Computed values

crystal; space group; case; functional; remark; result; experimental value
rhombohedral Mg₂Sn₂As₃; R3m; -; GGA-PBEsol; -; DOS within ~0.2 eV of E_F 0.314 states/eV per atom; -
orthorhombic Pt₂GeSi; Pmma; tin at the germanium position (SnGe), site fraction 1/8; r²SCAN; doubtful; DOS within ~0.4 eV of E_F 0.196 states/eV per atom; -
orthorhombic Si₇C; Amm2; neutral oxygen interstitial (Oᵢ), 32 atoms/cell; GGA-PBE; -; DOS within ~0.4 eV of E_F 0.099 states/eV per atom; -
monoclinic SnGeO₄(010); P2₁/c; t_film = 4.6 Å; HSE03; -; E_vac − E_VBM 9.22 eV; -
Hf₂InC MAX phase; -; neutral interstitial carbon (Cᵢ), 32 atoms/cell; r²SCAN; -; maximum atomic displacement in the host lattice 0.207 Å; -
3R graphite (C); -; neutral monovacancy (VC), 32 atoms/cell; rev-vdW-DF2; doubtful: the moment doesn't fit the electron count, so bands are partly filled on this k-mesh; "total spin magnetic moment of the cell 0.887 μ_B; maximum atom-resolved spin moment 0.140 μ_B"; -
orthorhombic Si₂CGe(100); Pmn2₁; t_film = 11.7 Å; GGA-PBE; doubtful; E_vac − E_F 4.73 eV; -
hexagonal W₄MoN₅; P-6m2; boron at the nitrogen position (BN) (site 1 of 3), site fraction 1/20; GGA-PBEsol; -; energy of substitution -1.10 eV; -
MgCu2; Fd-3m; -; r²SCAN; -; lattice constant a 6.962 Å; a = 7.08 Å (C15)
tetragonal Na₂PdI₂Br₄; I4/mmm; -; r²SCAN; -; average electron effective mass 0.12 mₑ; -
monoclinic ZrTiS₆; Pm; -; PBE+D3(BJ); -; "lattice constant a 4.995 Å; cell length b 3.493 Å; cell length c 8.772 Å; crystallographic density D_x 3.623 g/cm^3; average nearest-neighbour interatomic distance 2.300 Å; lattice parameter β (conventional cell) 97.01 degrees"; -
trigonal InGa₃S₄; P3m1; cadmium at the indium position (CdIn), site fraction 1/4; optB88-vdW; doubtful; "total spin magnetic moment of the cell 0.000 μ_B; maximum atom-resolved spin moment 0.000 μ_B"; -
orthorhombic Ga₃AsSb₂(010); Imm2; t_film = 19.3 Å; PBEsol+D3(BJ); -; E_vac − E_CBM 4.26 eV; -
cubic B₄P₃N; P-43m; -; GGA-PBEsol; -; average electron effective mass 0.44 mₑ; -
rhombohedral Ba₂PCl(11-20); R-3m; t_film = 4.6 Å; GGA-PBE; -; E_vac − E_CBM 1.69 eV; -
orthorhombic Al₂PAs(100); Pmn2₁; t_film = 3.9 Å; HSEsol; -; computed minimum vertical band gap 2.790 eV; -
KCaCO3F; P-6m2; (11-20) surface, 12.9 Å film; DFT-LDA; -; E_vac − E_CBM 1.80 eV; -
rhombohedral InAlNSb; R3m; neutral missing nitrogen atom (VN), 28 atoms/cell; GGA-PBE; -; DOS within ~0.4 eV of E_F 0.244 states/eV per atom; -
orthorhombic ZrTi₂N₃(001); Immm; t_film = 13.9 Å; GGA-PBEsol; -; DOS within ~0.2 eV of E_F 0.378 states/eV per atom; -
cubic NaLi₃TiSe₄; P-43m; -; r²SCAN; -; reciprocal of the direction-averaged inverse hole effective mass 1.546 mₑ; -
trigonal LaTiTaO₆(11-20); P312; t_film = 5.3 Å; GGA-PBE; -; E_vac − E_VBM 6.95 eV; -
rock salt HfC; Fm-3m; -; GGA-PBE; -; "DOS within ~0.4 eV of E_F 0.134 states/eV per atom; G_H 185.0 GPa; VRH Young's modulus 441.6 GPa; C11 512.4 GPa; C12 103.8 GPa; C44 173.2 GPa"; shear modulus = 193 GPa (B1 NaCl), Young's modulus = 461 GPa (room-temperature experiment of Brown et al. 1966), C11 = 500 GPa (B1 NaCl, 298 K), C12 = 114 GPa (B1 NaCl, 298 K), C44 = 180 GPa
1T-PtTe₂; -; -; GGA-PBE; -; DOS within ~0.2 eV of E_F 0.421 states/eV per atom; -
Janus SnSSe; P3m1; sheet, 3 layers; DFT-LDA; doubtful; E_vac − E_VBM 6.53 eV; -